Simulation summary

crystal & symmetry & case & method & remark & result & measured \\
\hline
NbPd3V2 & P4/mmm, tetragonal & - & GGA-PBEsol & - & bulk resistivity × MFP, basal plane 6.863 10⁻¹⁶ Ω m²; ρλ along the c-axis 7.970 10⁻¹⁶ Ω m²; ν (Hill average) 0.306; isotropic aggregate VP 5.918 km/s; S-wave velocity of the polycrystalline material 3.130 km/s; elastic-constant Debye temperature TD 428.8 K & - \\
Al2S5SeZn3 & R3, rhombohedral & - & MACE-MPA-0 (machine-learned potential) & - & lowest zone-center optical phonon frequency (negative if imaginary) 74.98 cm-1 & - \\
As4BeMgSn2 & I-42m, tetragonal & - & r²SCAN & - & lowest zone-center optical phonon frequency (negative if imaginary) 78.80 cm-1 & - \\
PbSSeSn & C2/m, monoclinic & - & HSE & - & heat of formation -0.47 eV/atom & - \\
IrRhSnZn & F-43m, cubic & with the lattice vectors of IrRhZnGa & GGA-PBEsol & - & calculated VBM–CBM gap 0.00 eV & - \\
Ge2H3KO5 & P1, triclinic & - & HSE & without LO-TO splitting & highest-frequency Γ mode without LO–TO splitting 3788 cm-1 & - \\
ε-InSe & P-6m2 & +2.25% shear strain between [1-100] and [0001] & DD-RSH-CAM & - & calculated minimum direct band gap 1.500 eV & unstrained InSe (P-6m2): band gap 1.31 eV (4 K, near-band-edge photoluminescence peak) \\
ordered CdI0.5Cl1.5 & Cm, monoclinic & - & HSE & doubtful: it includes the strain energy of another functional's geometry & heat of formation -1.08 eV/atom & - \\
Au2NbV & P4/mmm, tetragonal & - & HSE03 & without LO-TO splitting & highest-frequency Γ mode without LO–TO splitting 194 cm-1 & - \\
hafnium mononitride (HfN) & P-62m, hexagonal & - & SevenNet-0 (machine-learned potential) & - & heat of formation -1.54 eV/atom & HfN (Fm-3m): formation enthalpy -373.6 kJ/mol (298 K, Kubaschewski thermochemical tables) \\
WNi2 & Immm & - & rev-vdW-DF2 & - & mean density of states in a window of roughly ±0.2 eV centred on EF 0.605 states/eV per atom; ⟨vF⟩ 4.159 10⁵ m/s & - \\
AlAs2B2P & Imm2, orthorhombic & +3.6% uniaxial deformation along [010] & PET-OMat-S (machine-learned potential) & - & lowest zone-center optical phonon frequency (negative if imaginary) 159.9 cm-1; lattice thermal conductivity (κxx + κyy + κzz)/3 at 300 K 93.24 W/(m K); mean phonon thermal conductivity κph at 300 K, excluding phonon-isotope scattering 94.26 W/(m K) & - \\
RbAgSe & P4/nmm & - & SG4 & - & average electron effective mass 0.12 m₀ & - \\
Ta2Mo3Ni & R-3m & - & GGA-PBEsol & - & C33 405.9 GPa; C44 62.78 GPa; maximum phonon frequency at Γ (simulation cell) 356.2 cm-1; ν (Hill average) 0.358; isotropic aggregate VP 5.255 km/s; S-wave velocity of the polycrystalline material 2.474 km/s & - \\
AlV6Zn & Amm2, orthorhombic & with the lattice vectors of V6AlSn & HSE & - & calculated VBM–CBM gap 0.00 eV & - \\
Co2ZnPb & Immm & - & MACE-MPA-0 (machine-learned potential) & - & average volume per atom 14.4 Å³ per atom & - \\
barium zinc oxide (BaZnO2) & P3_121, trigonal & uniaxial [1-100] strain of -3%, laterally clamped & r²SCAN & - & strain-induced change in total energy 6.795 meV atom⁻¹; uniaxial stress σ (positive in tension) -4.434 GPa & - \\
YAg3Ge & P4mm & - & GGA-PBEsol & without LO-TO splitting & highest-frequency Γ mode without LO–TO splitting 235 cm-1 & - \\
OPYZn & P4/nmm, tetragonal & - & HSE & - & calculated VBM–CBM gap 2.04 eV & - \\
ordered ScAsS0.5Te2.5 & R3m, rhombohedral & - & rVV10 & without LO-TO splitting & highest-frequency Γ mode without LO–TO splitting 265 cm-1 & - \\
FeMn2Pb & F-43m, cubic & - & PET-OMat-S (machine-learned potential) & not the ground state & average volume per atom 15.5 Å³ per atom & - \\
Cl2Cs2I2Mg & I4/mmm, tetragonal & -1.5% uniaxial deformation along [100] & HISS & - & calculated minimum direct band gap 5.043 eV; strain-induced change in total energy 0.523 meV atom⁻¹; uniaxial stress σ (positive in tension) -0.304 GPa & - \\
C3Cr2Ta2 & C2/m, monoclinic & - & r²SCAN-L & - & mean density of states in a window of roughly ±0.2 eV centred on EF 0.492 states/eV per atom & - \\
C3NbSiW & P3m1, trigonal & -1.6% isotropic strain within the (10-10) plane & DFT-LDA & - & average volume per atom 11.9 Å³ per atom & - \\
2H-CuAlO2 & P63/mmc & -1% biaxial strain in the (11-20) plane & GGA-PBEsol & - & strain-induced change in total energy 3.472 meV atom⁻¹; avg. in-plane stress (+ = tension) -5.031 GPa & - \\
La3LuNa4O4 & I4mm, tetragonal & - & r²SCAN & - & density ρ 3.704 g/cm^3; mean NN distance 2.667 Å; cell parameter a 5.835 Å; cell length c 19.69 Å; average distance from the Na site to its 5 nearest neighbors 3.598 Å & - \\
GaHfIr2 & I4/mmm, tetragonal & - & r²SCAN+SOC & - & heat of formation -0.86 eV/atom & - \\
PtS3Se5Zr3 & P3m1, trigonal & - & r²SCAN+rVV10 & - & average volume per atom 23.4 Å³ per atom & - \\
AgCaZn2 & R-3m, rhombohedral & - & r²SCAN & - & bulk resistivity × MFP, basal plane 9.716 10⁻¹⁶ Ω m²; ρλ along the c-axis 17.14 10⁻¹⁶ Ω m² & - \\
ReSeTe3Ti & P3m1, trigonal & - & r²SCAN+rVV10 & - & heat of formation -0.33 eV/atom & - \\
Ag2CaO4 & I4_1/a, tetragonal & - & PET-OMat-S+D3(BJ) (machine-learned potential) & - & lattice thermal conductivity (κxx + κyy + κzz)/3 at 300 K 11.10 W/(m K); phonon thermal conductivity perpendicular to the c-axis at 300 K 11.31 W/(m K); c-axis lattice thermal conductivity at 300 K 10.66 W/(m K); mean phonon thermal conductivity κph at 300 K, excluding phonon-isotope scattering 11.19 W/(m K) & - \\
ordered LaSn0.5Ge0.5 & Pm, monoclinic & - & rVV10 & doubtful: it includes the strain energy of another functional's geometry & energy of mixing ΔE_mix (reference states: LaSn and LaGe, both in space group Cmcm) 17.29 meV atom⁻¹ & - \\